Computed values

compound & space group & method & Heyd–Scuseria–Ernzerhof (HSE06) bulk modulus B [GPa] & elastic shear modulus μ at the HSE06 level [GPa] & Young's modulus E from the HSE06 hybrid functional [GPa] & expt. \\
\hline
YBi2O4Br & P4/mmm & HSE06 & 72 & 41 & 103 & - \\
K$_2$UO$_4$ & I4/mmm & HSE06 & 63 & 31 & 80 & - \\
NaAuF$_4$ & I4/mcm & HSE06 & 31 & 15 & 39 & - \\
Lu$_3$Zn$_2$P$_3$S$_2$ & R3m & HSE06 & 82 & 47 & 120 & - \\
CuGaSiSe4 & I-4 & HSE06 & 43 & 28 & 70 & - \\
layered LiCoO₂ & R3̄m, #166 & HSE06 & 167 & 104 & 258 & bulk modulus = 149 GPa, shear modulus = 80 GPa (pulse-echo ultrasound), Young's modulus = 198 GPa (pulse-echo ultrasound) \\
CuGaGeS4 & I-4 & HSE06 & 46 & 29 & 72 & - \\
NaN$_3$ & C2/m & HSE06 & 24 & 7 & 19 & bulk modulus = 17.56 GPa (equation of state) \\
ilmenite-type LiAsO$_3$ & - & HSE06 & 99 & 48 & 124 & - \\
rhombohedral perovskite LaCoO$_3$ & - & HSE06 & 208 & 103 & 265 & bulk modulus = 150 GPa (high-pressure synchrotron X-ray powder diffraction), Young's modulus = 83 GPa (ceramic) \\
ThSeS & Pnma & HSE06 & 101 & 44 & 115 & - \\
Cs$_2$BeSiO$_4$ & C2 & HSE06 & 36 & 14 & 38 & - \\